DFT results

tetragonal Al2InMg9 (space group P4/mmm, no. 123) by SG4 → density of states within about 0.4 eV of the Fermi energy 0.416 states/eV per atom
orthorhombic V3ZrC2N2 (space group Pmmm, no. 47) by PBEsol → cell volume per atom 9.5 Å^3/atom
tetragonal MoY2O2 (space group I4/mmm, no. 139) by HSE06 (remark: not the ground state) → cell volume per atom 18.8 Å^3/atom
monoclinic Ag2Li2SeS (space group Pm, no. 6) by MS1 → theoretical bandgap 1.13 eV
orthorhombic In3AlMn2 (space group Fmmm, no. 69) by PET-OMat-S (machine-learned potential) → elastic-constant Debye temperature TD 316.7 K
tetragonal ZnMgSc2 (space group P4/mmm, no. 123) by r2SCAN → cell volume per atom 20.9 Å^3/atom
cubic AlRuSr2O6 (space group Fm-3m, no. 225) by r2SCAN (remark: not the ground state) → maximum site-projected spin moment 1.709 Bohr magnetons
4Hb-tantalum disulphide, +1% biaxial strain in (0001), no Poisson relaxation by rVV10 (remark: without LO-TO splitting) → highest Γ-point phonon frequency 374 1/cm [measured: unstrained TaS2 (2H, P63/mmc): highest zone-centre phonon = 400 cm⁻¹ (Raman spectroscopy)]